## HfZrTiVTe8 (space group Cm)
v2-sregTM results
density of states within about 0.4 eV of the Fermi level: 0.436 states/eV per atom
spin polarisation near the Fermi level: 36.06 %
largest spin moment on one atom: 1.538 μB

## cristobalite-type GeO$_{2}$ (space group P4$_{1}$2$_{1}$2)
Hartree-Fock results
computed widest gap near the Fermi level: 14.54 eV
computed gap between filled and empty levels: 14.54 eV
experiment: GeO2 (rutile, P42/mnm): band gap 4.6 eV (single crystal, spectroscopic ellipsometry)